{"formula": "SnTi2SSe5", "sg": "P3m1", "xc": "rev-vdW-DF2", "near-Fermi-level density of states (DOS, window half-width ≈ 0.2 eV) [states/eV per atom]": 0.277}
{"formula": "CdZn3SiO6", "sg": "R3m", "xc": "DFT (PBEsol)", "remark": "doubtful: the gap is so narrow that the bands may be inverted", "m_h* (harmonic average over directions) [m_0]": 0.380}
{"formula": "HgTe", "sg": "F-43m", "case": "-2% biaxial strain parallel to (110)", "experiment": "unstrained HgTe (F-43m): band gap = 0 eV (a semimetal, at an unstated temperature)", "xc": "DFT (PBEsol)", "calculated energy gap [eV]": 0.00}
{"formula": "FeRu4In5", "sg": "P4/mmm", "xc": "HSE06 hybrid DFT", "near-Fermi-level density of states (DOS, window half-width ≈ 0.2 eV) [states/eV per atom]": 0.312, "spin polarisation of the electronic states near the Fermi level [%]": -5.81, "largest single-site spin moment (m_max) [Bohr magnetons]": 3.000}
{"formula": "C16H8F6O6S2", "sg": "P-1", "xc": "HSE06+D3", "calculated direct band gap [eV]": 2.727}
{"formula": "ordered Ta0.75Nb0.25", "sg": "Cmcm", "xc": "r2SCAN meta-GGA", "formation enthalpy [eV/atom]": 0.00}
{"formula": "C26H10F4S4", "sg": "P21/c", "case": "at 1.5 GPa", "xc": "HSE06+D3(BJ)", "remark": "without LO-TO splitting", "highest optical phonon frequency at Γ [cm⁻¹]": 3280}
{"formula": "ScAu2Ga7", "sg": "I4/mmm", "xc": "r2SCAN meta-GGA", "formation enthalpy [eV/atom]": -0.30}